PET-MAD-S 1.6 (machine-learned potential) run on FrGaTe2 (No. 194) finished: stiffness matrix element C44 = 14.41 GPa, Poisson's ratio (Voigt–Reuss–Hill average) = 0.370, longitudinal sound speed in the polycrystalline material = 2.591 km/s, polycrystalline transverse sound velocity = 1.176 km/s, elastic Debye temperature θD = 120.5 K
GLLB-SC run on 4H-SZn (No. 186), uniaxially strained by +1.6% along [0001] finished: computed band gap = 3.57 eV [measured: unstrained SZn (4H, P63mc): band gap 3.85 eV]
DFT-PBEsol run on Al4Ga3Sr (No. 123) finished: atomic volume = 19.9 Å^3/atom
rSCAN run on AsN3Nb2Ta2 (No. 25), -0.8% isotropic strain within the (001) plane (remark: doubtful: the gap is so narrow that the bands may be crossed or inverted) finished: computed minimum direct energy gap = 0.614 eV
r²SCAN+D3(BJ) run on ScYZn2 (No. 123) finished: density of states N(E) averaged over approximately EF ± 0.2 eV = 0.785 states/eV per atom, Fermi velocity averaged over the Fermi surface = 3.091 10⁵ m/s, free-carrier plasma energy averaged over all directions = 3.872 eV, ωp (basal plane) = 4.349 eV, ħω_p,c = 2.675 eV, bulk resistivity × MFP, directional mean = 13.71 10⁻¹⁶ Ω m²
PBEsol+SOC run on CrFeCoSi (F-43m) finished: total magnetic moment per atom = 0.75 Bohr magnetons per atom [measured: CrFeCoSi (alloy, Fm-3m): saturation moment per atom 0.705 μB (saturation magnetization)]
rVV10 run on Br6CaMn (No. 5) finished: G_Hill = 5.53 GPa, Young's modulus (Voigt–Reuss–Hill average) = 14.78 GPa, maximum zone-centre phonon frequency ω_max of the modelled cell = 255.8 1/cm, largest local magnetic moment (spin contribution) = 2.968 μB, Poisson's ratio (Voigt–Reuss–Hill average) = 0.336
DFT (r2SCAN) run on TaPd2Cu (I4/mmm) finished: atomic volume = 14.5 Å^3/atom
r²SCAN+SOC run on TiTa2Ru3 (P4/mmm) finished: atomic volume = 15.3 Å^3/atom
vdW-DF-cx run on ordered Sn0.2Si0.8 (No. 44) finished: computed minimum direct energy gap = 0.428 eV
DFT-PBEsol run on Mg2ScSn (No. 123), at 2 gigapascals finished: lowest zone-center optical phonon frequency (negative if imaginary) = 150.0 1/cm
PET-MAD-S 1.6 (machine-learned potential) run on Cl2Mg3Te2 (No. 199) finished: lowest zone-center optical phonon frequency (negative if imaginary) = 42.57 1/cm
DFT (r2SCAN) run on CaSi2Y (No. 38) finished: lattice parameter a = 3.843 Å, unit cell dimension b = 4.389 Å, c-axis lattice parameter = 10.67 Å, calculated density = 3.417 g cm⁻³, mean nearest-neighbour (NN) spacing = 2.734 Å
PBE0 run on chalcopyrite-type GeP2Zn finished: atomic volume = 20.1 Å^3/atom [measured: volume 20.05 Å³/atom (diffraction)]
DFT-PBEsol run on Li4RaSb2 (R-3m), -0.5% biaxial strain in the (0001) plane finished: computed minimum direct energy gap = 0.915 eV
PET-MAD-S 1.6 (machine-learned potential) run on Bi3La3SeTe2Y3 (No. 8) finished: lowest zone-center optical phonon frequency (negative if imaginary) = 41.76 1/cm
DFT-PBEsol run on CHfSTa (No. 187) finished: density of states N(E) averaged over approximately EF ± 0.2 eV = 0.320 states/eV per atom, G_Hill = 129.4 GPa, Young's modulus (Voigt–Reuss–Hill average) = 321.9 GPa, stiffness matrix element C11 = 354.1 GPa, stiffness matrix element C12 = 105.8 GPa, stiffness matrix element C13 = 152.2 GPa
MN15-L run on ordered Hg0.5Zn0.5Se (No. 26) finished: CBM effective mass = 0.07 m_e
DFT (r2SCAN) run on ordered Ga0.5Al0.5BN2 (No. 6) finished: formation energy per atom = -1.01 eV per atom
HSE06+D3(BJ) run on CdI2-type HfSe2, uniaxially strained by -1% along [0001] finished: computed minimum direct energy gap = 2.205 eV [measured: unstrained HfSe2 (1T, P-3m1): smallest direct gap 2.02 eV (reflectivity)]
WC run on Mn2Ge (P63/mmc) finished: density of states N(E) averaged over approximately EF ± 0.2 eV = 0.938 states/eV per atom, spin polarization near the Fermi level = -29.64 %, largest local magnetic moment (spin contribution) = 2.602 μB
HISS run on L21 AlCu2Ti, uniaxially strained by -3% along [110] (remark: without LO-TO splitting) finished: highest phonon wavenumber at q = 0 (without LO–TO splitting) = 326 1/cm
r²SCAN+D3(BJ) run on AgF2Na (No. 11), uniaxially strained by -1% along [100] finished: lowest zone-center optical phonon frequency (negative if imaginary) = 62.66 1/cm, ε∞ (isotropic average) = 2.908, orientationally averaged refractive index in the long-wavelength limit = 1.705
DFT (r2SCAN) run on CoMn2Zn (No. 99), -1.5% isotropic strain within the (100) plane (remark: without LO-TO splitting) finished: highest phonon wavenumber at q = 0 (without LO–TO splitting) = 260 1/cm